First-principles data

According to PBEsol, KAgAcScSe<sub>4</sub> (No. 10) has a mean atomic volume of 26 Å^3/atom.
At the HSE06 level, Rb<sub>2</sub>ZrBr<sub>6</sub> (No. 225) shows a mean atomic volume of 36 Å^3/atom.
At the r²SCAN+rVV10 level, Mg3Mn3Se4Te2 (P3m1) (remark: not the ground state) shows a mean atomic volume of 28 Å^3/atom.
At the vdW-DF-cx level, Cd<sub>5</sub>Cu (No. 47) shows a calculated VBM–CBM gap of 0.0 eV.
At the r²SCAN level, Y<sub>3</sub>Ni<sub>2</sub>Au (No. 123) (in the unit cell of Y<sub>3</sub>Ni<sub>2</sub>Cu) shows a N(E) within ~0.2 eV of E<sub>F</sub> of 0.677 states/eV per atom.
According to r²SCAN, LiAlS<sub>2</sub> (No. 115) (remark: doubtful) has an electron band mass of 0.48 mₑ.
At the HSE06 level, SrAgO2 (C2/m) shows an enthalpy of formation of -1.5 eV/atom.
According to r²SCAN+D3(BJ), Sr<sub>3</sub>Ga<sub>3</sub>Ge<sub>2</sub>SbO<sub>14</sub> (No. 150) (+1.5% isotropic strain within the (0001) plane) has a calculated minimum direct band gap of 3.990 eV.
According to PET-OMAD-S (machine-learned potential), Ga2Al2As2PSb (P2) has a bulk modulus of 64 GPa.
According to PBEsol, ordered Ba<sub>0.5</sub>Sr<sub>0.5</sub>Ca<sub>2</sub>P<sub>2</sub> (No. 12) has a static dielectric constant κ of 15.
At the r²SCAN level, Mg<sub>2</sub>Rh (No. 164) shows a D<sub>calc</sub> of 5.143 g/cc, a ⟨d<sub>NN</sub>⟩ of 2.705 angstrom, a length of lattice vector a of 4.497 angstrom, a lattice constant c of 5.586 angstrom and a ⟨d<sub>NN</sub>⟩ (Rh site, 11-fold coordination) of 2.849 angstrom.
According to PBEsol, Pb3HgSe2Te2 (R-3m) has an enthalpy of formation of -0.3 eV/atom.
According to HSE06, YTa<sub>2</sub>Ni<sub>2</sub> (No. 139) has a mean atomic volume of 18 Å^3/atom.
At the r²SCAN-L level, AgPd<sub>2</sub>Pt<sub>5</sub> (No. 38) shows a N(E) within ~0.4 eV of E<sub>F</sub> of 1.410 states/eV per atom and a ΔE<sub>mix</sub> vs. Amm2 Ag<sub>3</sub>Pt<sub>5</sub> and Amm2 Pd<sub>3</sub>Pt<sub>5</sub> of -6.108 meV per atom.
According to vdW-DF3-opt1, CsBeAs (No. 187) has an enthalpy of formation of -0.4 eV/atom.
According to PBEsol, ordered Cs<sub>0.75</sub>Na<sub>0.25</sub>Au (No. 221) (remark: doubtful: two programs disagree under PBEsol) has a lowest Γ-point phonon frequency excluding acoustic modes (imaginary reported as negative) of -58.76 cm⁻¹.
According to r²SCAN, orthorhombic SrCuO<sub>2</sub> (7.5 GPa) has a longest Sr–neighbour distance in the first coordination sphere of 2.591 angstrom and a ΔV/V<sub>0</sub> of -6.899 %.
According to WC, TiAl<sub>3</sub> (No. 47) has a N(E) within ~0.2 eV of E<sub>F</sub> of 0.545 states/eV per atom.
According to mBEEF, CsRbS (R-3m) has a mean atomic volume of 43 Å^3/atom.
At the r²SCAN+D3(BJ)-ATM level, SrCa<sub>2</sub>As<sub>2</sub> (No. 164) (+2.4% isotropic strain within the (0001) plane) shows an energy relative to the unstrained structure of 7.650 meV per atom and an average in-plane stress (tensile positive) of 1.621 GPa.
According to HSE06, GaAl<sub>2</sub>Sb<sub>3</sub> (No. 44) has a calculated VBM–CBM gap of 1.4 eV.
At the HSE06+D3(BJ) level, ZrS<sub>2</sub> (No. 166) (+0.5% isotropic strain within the (0001) plane) (remark: without LO-TO splitting) shows a highest-frequency Γ mode without LO–TO splitting of 368 cm⁻¹. When unstrained ZrS2 (P-3m1) is measured, the highest zone-centre phonon is 335 cm⁻¹ (Raman at room temperature).
At the RPA@r²SCAN level, half-Heusler HfCoBi (F-43m) shows an enthalpy of formation of -0.4 eV/atom.
According to GFN1-xTB (tight binding), Ga3In2As4Sb (Cm) (remark: without LO-TO splitting) has a highest-frequency Γ mode without LO–TO splitting of 258 cm⁻¹.
At the SOGGA level, Ca<sub>2</sub>PdAu (No. 225) shows a mean atomic volume of 22 Å^3/atom.
At the r²SCAN level, LaPt<sub>2</sub>Ge<sub>2</sub> (No. 139) (in the unit cell of LaFe<sub>2</sub>Ge<sub>2</sub>) shows a calculated VBM–CBM gap of 0.0 eV. Experiment gives unstrained LaPt2Ge2 (P21/c) a band gap of 0 eV (a metal, no gap).
At the r²SCAN+SOC level, WV<sub>2</sub>C<sub>2</sub> (No. 166) shows a calculated VBM–CBM gap of 0.0 eV.
At the r²SCAN level, ordered In<sub>0.2</sub>Ga<sub>0.8</sub>N (No. 44) (in the unit cell of InAl<sub>4</sub>N<sub>5</sub>) shows a ⟨d<sub>NN</sub>⟩ of 1.919 angstrom and a ⟨d<sub>NN</sub>⟩ (Ga site, 4-fold coordination) of 1.911 angstrom.
At the TM level, Pt<sub>2</sub>AgAu<sub>5</sub> (No. 139) shows a mean atomic volume of 16 Å^3/atom.
According to GFN1-xTB (tight binding), B<sub>4</sub>N<sub>2</sub>PAs (No. 156) has a Debye temperature Θ<sub>D</sub> from the average sound velocity of 972.9 K.
According to HSE06, ordered In<sub>0.6</sub>Al<sub>0.4</sub>P<sub>0.8</sub>Sb<sub>0.2</sub> (No. 160) (+1.5% isotropic strain within the (0001) plane) has a calculated VBM–CBM gap of 0.3 eV.
At the r²SCAN level, Cs<sub>2</sub>CaBrClI<sub>2</sub> (No. 71) shows an average electronic part of the relative permittivity of 2.859 and a n<sub>∞</sub> (orientational average) of 1.691.